Calculated properties

Task: estimate the PBE+D3(BJ) result for Nb2WMoS8 in Pmm2 (-2% biaxial strain in the (010) plane).
Answer: density of states within about 0.4 eV of the Fermi level 0.449 states/eV per atom, energy relative to the unstrained cell 12.00 meV/atom and mean in-plane stress, positive in tension -5.350 GPa

Task: estimate the WC result for Fe<sub>7</sub>Co<sub>4</sub>Pt<sub>3</sub> in P4/mmm.
Answer: density of states within about 0.4 eV of the Fermi level 0.812 states/eV per atom, spin polarisation near the Fermi level -53.26 % and largest spin moment on one atom 3.001 μB

Q: What does r²SCAN+rVV10 give for Ga<sub>2</sub>B<sub>4</sub>N<sub>5</sub>As in Cm (remark: doubtful)?
A: The density of states within about 0.4 eV of the Fermi level is 0.099 states/eV per atom.

Task: estimate the DFT (PBEsol) result for TiNbO<sub>4</sub> in P-42<sub>1</sub>m (remark: doubtful).
Answer: density of states within about 0.4 eV of the Fermi level 0.538 states/eV per atom

Task: estimate the DFT (PBEsol) result for CrNbN<sub>2</sub> in P-6m2 (moments aligned ferromagnetically).
Answer: density of states within about 0.4 eV of the Fermi level 0.599 states/eV per atom and largest spin moment on one atom 0.461 μB

Task: estimate the vdW-DF2 result for WVO4 in Cmmm (spins alternating (010) planes).
Answer: density of states within about 0.4 eV of the Fermi level 0.575 states/eV per atom, largest spin moment on one atom 1.745 μB and energy relative to the ferromagnetic start 38.60 meV per V atom

Task: estimate the r2SCAN meta-GGA result for ZrVSe<sub>4</sub> in Pc.
Answer: density of states within about 0.4 eV of the Fermi level 0.289 states/eV per atom, spin polarisation near the Fermi level 63.90 % and largest spin moment on one atom 1.411 μB

Task: estimate the DFT (PBE) result for Sn<sub>2</sub>S<sub>2</sub>SeTe in P3m1 (with the lattice vectors of Mo<sub>2</sub>S<sub>2</sub>SeTe) (remark: doubtful).
Answer: density of states within about 0.4 eV of the Fermi level 0.477 states/eV per atom

Task: estimate the revPBE result for NbMoN<sub>2</sub> in Cm ((001) plane strained biaxially by +2%, remaining dimensions unchanged).
Answer: density of states within about 0.4 eV of the Fermi level 0.397 states/eV per atom

Task: estimate the r²SCAN+D3(BJ)-ATM+SOC result for Bi2Te in P-3m1 (remark: doubtful).
Answer: density of states within about 0.4 eV of the Fermi level 0.410 states/eV per atom

In the lab, unstrained Sr3Fe2O5Br2 (I4/mmm) shows an ordered moment of 4.08 μB (for Fe, 4 K, neutron powder diffraction).
Q: What does optB88-vdW give for Sr<sub>3</sub>Fe<sub>2</sub>O<sub>5</sub>Br<sub>2</sub> in I4/mmm (biaxial ε<sub>∥</sub> = +0.5%, (001) plane) (remark: not the ground state)?
A: The density of states within about 0.4 eV of the Fermi level is 0.337 states/eV per atom, the spin polarisation near the Fermi level is -24.87 % and the largest spin moment on one atom is 3.303 μB.

Q: What does PW91 give for MnFePtNi<sub>5</sub> in Amm2?
A: The density of states within about 0.4 eV of the Fermi level is 0.811 states/eV per atom, the spin polarisation near the Fermi level is -19.54 % and the largest spin moment on one atom is 3.280 μB.